DFT results

1. β-cristobalite SiO2 [I-42d], +1.5% biaxial strain in the (110) plane: Tersoff (force field) (remark: without LO-TO splitting) highest zone-center phonon 1220 cm⁻¹; vs lab value: unstrained SiO2 (P42/mnm): highest zone-centre phonon 966.2 cm⁻¹ (Raman)